Calculated properties

NaLaZr2O6 [I-42m]; SevenNet-0 (machine-learned potential); formation energy -3.1 eV per atom
Bi$_3$AlO$_6$ (bismuth aluminum oxide) [No. 146]; SevenNet-0 (machine-learned potential); lowest optical phonon at the zone centre (negative if imaginary) 71.98 cm⁻¹
Cr$_2$HfZrN$_4$ (chromium hafnium zirconium nitride) [No. 65]; HSEsol; largest spin moment on one atom 3.185 μB
CdBeSeTe [P3m1]; DFT-PBE; hole mass (harmonic mean over directions) 0.230 m_e
ordered HgS$_{0.5}$Se$_{0.5}$ [No. 156]; DFT-PBE; volume 29 Å³ per atom
WTa2 [Fmmm]; SevenNet-0 (machine-learned potential); volume 18 Å³ per atom
Hf$_4$CrCN$_4$ [No. 160]; DFT-PBEsol; formation energy -1.5 eV per atom
Ga$_2$AlP$_3$ (gallium aluminum phosphide) [No. 186]; PBE+D3 (remark: doubtful: it includes the strain energy of another functional's geometry); energy relative to the P3m1 order with 33% unlike pairs 0.084 meV/atom
CuZnAs (copper zinc arsenide) [No. 216], under biaxial strain of -1% in the (001) plane; DFT-PBEsol; density of states within about 0.2 eV of the Fermi level 0.118 states/eV per atom; energy relative to the unstrained cell 0.583 meV/atom; mean in-plane stress, positive in tension -0.506 GPa
SnCuO$_2$ (tin copper oxide) [No. 99]; PBE+D3(BJ) (remark: doubtful); density 5.718 g/cm³; mean distance to the nearest neighbour 2.025 Å; lattice constant a 3.830 Å; lattice constant c 4.242 Å; mean distance from the Cu site to its 4 nearest neighbours 1.947 Å
Sn$_2$Pd$_3$Ge (tin palladium germanide) [No. 166]; DFT-PBE; formation energy -0.3 eV per atom
monoclinic Cr$_3$Te$_4$, antiferromagnetic order between adjacent (010) planes; DFT-PBEsol; density of states within about 0.4 eV of the Fermi level 0.537 states/eV per atom; largest spin moment on one atom 2.885 μB; energy relative to the ferromagnetic start 31.34 meV per Cr atom; vs expt.: Cr3Te4 (monoclinic, C2/m): ordered moment 2.68 μB (single crystal, for Cr, 3 K, field-dependent magnetization M(H))
BiTaC$_2$ (bismuth tantalum carbide) [No. 156]; r2SCAN+rVV10 (remark: doubtful: it includes the strain energy of another functional's geometry); formation energy 0.7 eV per atom
Ag$_2$InGaTe$_4$ (silver indium gallium telluride) [No. 82]; HSE06@PBE; computed smallest direct gap 1.018 eV; vs expt.: AgGa0.5In0.5Te2 (alloy, I-42d): band gap 1.16 eV (film, 295 K, optical absorption edge)
GaAlPSb [No. 156], +2.25% shear, axes [1$\bar{1}$00] and [0001]; DFT-PBEsol; energy relative to the unstrained cell 1.055 meV/atom; shear stress 0.611 GPa
safflorite (cobalt diarsenide) [No. 58]; optB88-vdW; computed band gap 0.0 eV; vs expt.: CoAs2 (P21/c): band gap 0.35 eV (thermal gap, approximate)